Calculated properties

crystal  symmetry  case  functional  remark  result  expt.
pyrite PdSe2(010) surface  -  d_slab = 12.5 Å  PBE  -  density of electronic states g(E) within roughly 0.2 eV on either side of the Fermi level 0.470 states/eV per atom  -
BN  Fmm2  sheet, 3 layers  LDA  doubtful: this method may have relaxed the cell to another structure than the given one  hole eff. mass (directional harmonic avg.) 0.932 mₑ  -
Hg3Zn2SeTe4  Cm  (010) surface, 4.5 Å film  PBE  -  electron affinity χ 3.73 eV  -
α-quartz SiO2  P3221  -  r2SCAN+D4  doubtful: it includes the strain energy of another functional's geometry  ΔHf -3.09 eV per atom  formation enthalpy = -910.6 kJ/mol, or -3.146 eV/atom (298.15 K, CODATA key value)